monoclinic Ag2MnCr2S6 in C2/m by TASK → largest spin moment on one atom 3.594 μB
Cs2LiTlCl6 in Fm-3m, neutral Cl vacancy, 30-atom cell by rMS-RPBEl → largest spin moment on one atom 0.308 μB
rhombohedral MgSnF6 in R-3, Sb_Sn defect, 1 out of 4 by HLE16 (remark: doubtful: differences from other cells or methods may come from unequal k-meshes, smearings or other settings) → largest spin moment on one atom 0.357 μB
tetragonal CoC4N6 in P42/mnm by vdW-DF-cx → largest spin moment on one atom 2.461 μB [experimental value: CoC4N6 (Pnnm): ordered moment = 2.67 μB (for Co, neutron powder diffraction)]
rhombohedral ScVO3 (11-20) surface in R-3, d_slab = 7.7 Å by DFT-HSE06 → largest spin moment on one atom 1.985 μB
AgTl2CrCl6 in C2/m, (010) surface, 10.3 Å film by DFT-PBEsol → largest spin moment on one atom 2.701 μB
CdVO3 in Pnma, (100) surface, 21.4 Å film by r2SCAN+D3(BJ) → largest spin moment on one atom 0.786 μB
KNbO3 in Amm2, Si substituting for O (6-fold site), 1 in 18 by BLYP (remark: doubtful: differences from other cells or methods may come from unequal k-meshes, smearings or other settings) → largest spin moment on one atom 1.096 μB
BaPdNiO4 in Imma by DFT-r2SCAN → largest spin moment on one atom 1.639 μB
cubic RbKMnF6 (110) surface in F-43m, d_slab = 8.8 Å by DFT-HSE06 → largest spin moment on one atom 2.655 μB
orthorhombic CoTeBr in Pmmn by r2SCAN+rVV10 → largest spin moment on one atom 0.316 μB
MgLa2MoO6 in R-3, neutral O vacancy, 30-atom cell by DFT-r2SCAN (remark: doubtful) → largest spin moment on one atom 1.798 μB
rhombohedral NaTiAlTaO6 in R3 by PBEsol+SOC → largest spin moment on one atom 0.546 μB, largest orbital moment on one atom, in size 0.009 μB, energy of mixing from NaAl2TaO6 and NaTi2TaO6 in the R-3 structure 20.42 meV/atom
trigonal CsLaMnCl6 in P312 by DFT-r2SCAN → largest spin moment on one atom 4.583 μB
tetragonal Rb2NiCl5 (100) surface in I4mm, d_slab = 10.5 Å by DFT-r2SCAN → largest spin moment on one atom 0.883 μB
rhombohedral KTlCl2 in R-3m, neutral H_i defect, calculated in a cell of 28 atoms by DFT-r2SCAN (remark: doubtful) → largest spin moment on one atom 0.731 μB